Simulation summary

With DFT (r2SCAN), we obtain for Cu₂HgSiS₄ [I-42m] a ΔE_f of -0.50 eV/atom.
With DFT (PBEsol), we obtain for Cu4Ba2SrCaBi4 [C2/m] a ΔE_f of -0.53 eV/atom.
Calculations on YNi₃Si₂ [P6/mmm] with RPA@r2SCAN yield a ΔE_f of -0.66 eV/atom.
Calculations on IrPt₆Ag₃ [P3m1] with AM05 (remark: doubtful: it includes the strain energy of another functional's geometry) yield a ΔE_f of 0.06 eV/atom.
Calculations on Ba₂FeBiO₆ [Fm-3m] with DFT (r2SCAN) (remark: not the ground state) yield a ΔE_f of -2.11 eV/atom.
Calculations on ZnTaNbSb₃ [I2₁2₁2₁] with DFT (r2SCAN) yield a ΔE_f of -0.20 eV/atom.
With RPA@r2SCAN, we obtain for Na₂ZrF₆ (sodium hexafluorozirconate) [P-31m] (remark: doubtful: it includes the strain energy of another functional's geometry) a ΔE_f of -3.54 eV/atom.
Measurements on NiHf (Cmcm) find a formation enthalpy of -96.6 kJ/mol (298 K, direct synthesis calorimetry). With WC, we obtain for NiHf [P31m] (remark: doubtful: it includes the strain energy of another functional's geometry) a ΔE_f of -0.44 eV/atom.
With MACE-MPA-0 (machine-learned potential), we obtain for Sc4BiTe3 [Pmmm] a ΔE_f of -1.02 eV/atom.
Calculations on ScAlO3 [R-3c] with RPA@r2SCAN yield a ΔE_f of -3.51 eV/atom.
Calculations on ordered K₀.₅Li₁.₅S [R-3m] with DFT (PBEsol) yield a ΔE_f of -1.21 eV/atom.
Calculations on Cd₂NF [Fd-3m] with hybrid DFT (HSE06) (remark: doubtful: it includes the strain energy of another functional's geometry) yield a ΔE_f of -0.43 eV/atom.
Calculations on In₄BSb₂As₃ [R3m] with DFT (r2SCAN) yield a ΔE_f of 0.04 eV/atom.
Calculations on In4GaAsSb4 [Imm2] with PET-OMat-S (machine-learned potential) yield a ΔE_f of -0.13 eV/atom.
With SevenNet-l3i5+D3(BJ) (machine-learned potential), we obtain for NaMgAsI₆ [P312] a ΔE_f of -0.98 eV/atom.
Calculations on K₂CuAgHf₂Te₆ [Amm2] with SevenNet-0 (machine-learned potential) yield a ΔE_f of -0.78 eV/atom.